We ran r²SCAN on the (111) face of Sc<sub>2</sub>Rh<sub>6</sub>B (Fm-3m, cubic) (13.7 Å film) and found that its surface energy is 2.28 J/m2.
When YIr<sub>3</sub> (C2/m, monoclinic) is calculated with HISS, the density of states within about 0.4 eV of the Fermi level is 0.560 states/eV per atom.
We ran PBEsol on Zn substituting for Ga (site 2 of 3) in Ca2PtPd3Ga4 (C222) (1 in 12) and found that its substitution energy is 0.34 eV.
We ran HSE06 on SrMgCdSbBi (Cm, monoclinic) and found that its calculated band gap is 0.84 eV.
We ran r²SCAN on a neutral vacancy on the Zr sublattice in ZrV<sub>4</sub>W (F-43m, cubic) (24-atom cell) and found that its density of states within about 0.4 eV of the Fermi level is 1.269 states/eV per atom.
We ran mBEEF on the (11-20) surface of LaFe2Si (R3m) (3.9 Å film) (remark: doubtful: it includes the strain energy of another functional's geometry) and found that its surface energy is 1.40 J/m2.
When Zn<sub>4</sub>SiGe<sub>3</sub>O<sub>12</sub> (R3, rhombohedral) is calculated with MACE-MPA-0 (machine-learned potential), the bulk modulus is 193 GPa.
We ran GAM on the (100) face of NbPt (Pmma, orthorhombic) (4.6 Å film) and found that its work function is 4.53 eV.
We ran rVV10 on Sb4S3Te3 (P2/m) and found that its lowest optical phonon at the zone centre (negative if imaginary) is -71.66 cm⁻¹.
We ran WC on a Tl atom occupying a Hg lattice site in Ag<sub>2</sub>HgSnS<sub>2</sub>Te<sub>2</sub> (C2, monoclinic) (1 in 4) (remark: doubtful: it includes the strain energy of another functional's geometry) and found that its substitution energy is 0.35 eV.
We ran PBEsol on the (001) face of BaAgSn (P2<sub>1</sub>3, cubic) (14.5 Å film) and found that its work function is 3.28 eV.
When LaZn4Ga2 (P2/m) is calculated with r²SCAN, the volume is 18.0 Å³/atom.
We ran r²SCAN on neutral H in an interstitial position in Ca<sub>5</sub>CoO<sub>6</sub> (C2/m, monoclinic) (36-atom cell, from the pure elements) and found that its defect formation energy is 0.84 eV.
We ran r²SCAN on Co<sub>5</sub>Cu<sub>2</sub> (Immm, orthorhombic) and found that its lattice constant a is 2.471 Å, its lattice constant b is 3.590 Å, its lattice constant c is 17.34 Å, its density is 9.104 g/cm³, its mean distance to the nearest neighbour is 2.459 Å and its shortest distance between two atoms is 2.441 Å.
When the (11-20) face of GaPbIO<sub>6</sub> (P312, trigonal) (10.3 Å film) is calculated with HSE06, the calculated band gap is 3.67 eV.
When the (010) face of CdHgSe<sub>2</sub> (Cm, monoclinic) (10.8 Å film) is calculated with HSE06, the surface energy is 0.24 J/m2.
When the (100) face of HfPtPd<sub>2</sub> (I4/mmm, tetragonal) (4.0 Å film) is calculated with HSE12s (remark: doubtful: it includes the strain energy of another functional's geometry), the surface energy is 1.93 J/m2.
When the (11-20) face of Mg<sub>4</sub>IrRhGe<sub>2</sub> (P-6m2, hexagonal) (6.4 Å film) is calculated with r²SCAN, the calculated band gap is 0.00 eV.
When a Pd atom occupying a Nb lattice site in L12 NbRu<sub>3</sub> (1 in 8) is calculated with AM05 (remark: doubtful: it includes the strain energy of another functional's geometry), the substitution energy is 1.66 eV.
We ran r²SCAN+D3(BJ) on a 2D sheet of epsilon-InSe (P-6m2, hexagonal) (2 layers) and found that its electron affinity is 4.41 eV. In the lab, InSe (layered, R3m) shows an electron affinity of 4.45 eV (few layers).
When an I atom occupying a Te lattice site (site 1 of 2) in Pt<sub>3</sub>SSe<sub>3</sub>Te<sub>2</sub> (P1, triclinic) (1 in 8) is calculated with PBEsol, the density of states within about 0.4 eV of the Fermi level is 0.343 states/eV per atom.
We ran r²SCAN+rVV10 on Cr substituting for Zr in cubic BaZrO3 (Pm-3m) (25% Cr) and found that its net spin moment of the cell is 2 μB and its largest spin moment on one atom is 1.928 μB.
When Sc<sub>3</sub>GeS<sub>2</sub> (P-3m1, trigonal) is calculated with r²SCAN, the lattice constant a is 3.761 Å and the lattice constant c is 9.260 Å.
When the (100) face of AuCu<sub>2</sub>In<sub>4</sub> (C2/m, monoclinic) (7.1 Å film) is calculated with mBEEF, the density of states within about 0.2 eV of the Fermi level is 0.318 states/eV per atom.